crystal	symmetry	system	method	volume [Å³ per atom]	experiment
CSi3	R3m	-	HSE	15	-
HfTi3Zn4	I4/mmm	-	vdW-DF-cx	15	-
zincblende GaSb	F-43m	-	PET-MAD-S 1.6+D3(BJ) (machine-learned potential)	28	-
LiAgNb2O6	R3	-	GGA-PBEsol	11	-
MnAgAu2S4	I-42m	-	r²SCAN	21	-
Ta2MoIr	Fm-3m	-	HSE	16	-
Au2Ga2Se3Te	R3m	-	LDA+SOC	25	-
Ta3NbW2	P4/mmm	-	SevenNet-0 (machine-learned potential)	17	-
KAlSeTe	I212121	-	MACE-MPA-0 (machine-learned potential)	33	-
Mg3SSe2	P3m1	-	GGA-PBEsol	25	-
CaAg3B	P-6m2	-	MACE-MPA-0 (machine-learned potential)	19	-
A15 Nb3Ge	Pm-3n	-1.5% uniaxial strain along [110]	GGA-PBEsol	17	unstrained Nb3Ge (Pm-3n): volume 17.25 Å³/atom (diffraction)